Computed values

According to PBEsol, Ni4MnCo2Fe [P-4m2, tetragonal] has a D_calc of 8.984 g/cm3, a mean distance to the closest neighbouring atom of 2.458 Å, a lattice constant a of 3.520 Å, a unit-cell parameter c of 6.912 Å and a mean bond length between the Mn site and its 12 nearest neighbours of 2.483 Å.
At the PBE+D3 level, cubic K3Sb (P = 4 GPa) (remark: doubtful) shows a reciprocal of the direction-averaged inverse hole effective mass of 0.901 mₑ.
At the PBE level, Ni6FeMn [P4/mmm, tetragonal] (+2.4% strain applied along the [001] axis) shows an average strain perpendicular to the loading direction of -0.808 %.
At the PET-OMAD-S (machine-learned potential) level, CuZr2 [C2/m] (-2.4% biaxial strain in the (010) plane) shows a strain energy E_s of 9.399 meV atom⁻¹ and a mean biaxial stress (tension positive) of -3.367 GPa.
According to vdW-DF-C09, In3GaSbBi3 [Pmm2] (-1% uniaxial strain along [100]) has an atomic volume of 29 Å³/atom.
According to PBE, Cu4Ni2Pt [R3m, rhombohedral] (+1% strain applied along the [0001] axis) has an average strain perpendicular to the loading direction of -0.228 %.
At the r2SCAN level, Pt4GeSi [P-6m2] shows an atomic volume of 15 Å³/atom.
According to LDA, Zn3Cs2N2O [P6/mmm, hexagonal] has a D_calc of 3.903 g/cm3, a mean distance to the closest neighbouring atom of 2.376 Å, a lattice constant a of 6.096 Å, a unit-cell parameter c of 6.688 Å and a mean bond length between the O site and its 6 nearest neighbours of 3.520 Å.
According to HSE06, Y2O3 [R-3c, rhombohedral] has a computed minimum vertical band gap of 6.221 eV. Experimentally, Y2O3 (cubic, Ia-3) has a band gap of 5.6 eV.
According to r2SCAN, Mn2SrBaO6 [P-6m2, hexagonal] (remark: not the ground state) has a net spin moment of 0.6 μB/atom.
At the PBEsol0 level, SnSiO4 [F-43m] shows a computed band-gap energy of 5.4 eV.
According to RPBE, Hf4Ga3Al [Pmmm] has an electronic DOS in a window of about ±0.2 eV centered on the Fermi energy of 0.728 states/eV per atom.
At the PBEsol level, Ru3Mo [P63/mmc, hexagonal] (+3% isotropic strain within the (0001) plane) shows an atomic volume of 14 Å³/atom.
According to HSE06@PBE, Hg2Zn2S3Se [Pmm2, orthorhombic] (+1.6% strain applied along the [100] axis) has a computed minimum vertical band gap of 1.152 eV.
At the MACE-MPA-0 (machine-learned potential) level, AlGa3B2N6 [Cm, monoclinic] (remark: without LO-TO splitting) shows a highest optical phonon frequency at Γ of 910 1/cm.
At the MACE-MPA-0+D3(BJ) (machine-learned potential) level, WMoS4 [Pm] (+2.25% biaxial strain in the (001) plane) shows a strain energy E_s of 17.94 meV atom⁻¹ and a mean biaxial stress (tension positive) of 6.830 GPa.
At the optB88-vdW level, TiGeO4 [Cmmm, orthorhombic] shows an atomic volume of 10 Å³/atom.
According to r²SCAN+SOC, Nb2CGa MAX phase has an atomic volume of 14 Å³/atom.
According to PET-OMat-S (machine-learned potential), FePbCaSrO6 [F-43m, cubic] has an atomic volume of 13 Å³/atom.
At the r2SCAN level, Co11Ru [Pmm2, orthorhombic] ((001) biaxial strain, ε_∥ = -3%, ε_⊥ = 0) shows a computed band-gap energy of 0.0 eV.
According to PBEsol, Sn2Ag3Ni3 [Amm2, orthorhombic] has an electronic DOS in a window of about ±0.2 eV centered on the Fermi energy of 0.559 states/eV per atom.
According to MS2, AlGaIn2O6 [P-6m2, hexagonal] has a computed band-gap energy of 1.8 eV.
At the PBE level, MnTaB4 [Pmmm, orthorhombic] shows a net spin moment of 0.0 μB/atom.
At the PET-OMat-S (machine-learned potential) level, PbSi3C3Sn [Cm, monoclinic] shows a frequency of the lowest Γ-point optical mode (negative values denote imaginary frequencies) of 26.85 1/cm.
At the r2SCAN level, zinc-blende SiGe (remark: doubtful: it includes the strain energy of another functional's geometry) shows an E_form of 0.0 eV per atom.
According to PET-MAD-S 1.6 (machine-learned potential), Bi3Zn6As [R-3m, rhombohedral] has an atomic volume of 25 Å³/atom.
At the PBE level, Pb4S3Se [Cmmm, orthorhombic] (-3% isotropic strain within the (001) plane) shows a lattice constant a of 8.317 Å, a lattice parameter b of 11.76 Å, a unit-cell parameter c of 4.387 Å, a D_calc of 7.771 g/cm3, a mean distance to the closest neighbouring atom of 2.929 Å and a minimum first-shell distance around Se of 2.984 Å.
At the r2SCAN level, AlGa2InSb4 [R3m, rhombohedral] (-1.5% strain applied along the [0001] axis) shows an average strain perpendicular to the loading direction of 0.318 %.
According to PBEsol, NaCl-type ScS (-1% isotropic strain within the (001) plane) has an atomic volume of 17 Å³/atom. Experiment gives unstrained ScS (Fm-3m) a volume of 17.23 Å³/atom (diffraction).
According to PET-MAD-S 1.6 (machine-learned potential), Al2Sc4GaN7 [I4mm, tetragonal] has an E_form of -1.6 eV per atom.
At the PBE+D3(BJ) level, TaReSe4 [P-6m2] shows an atomic volume of 20 Å³/atom.
At the PBEsol level, MgSnO3 [R32] shows an E_form of -2.2 eV per atom.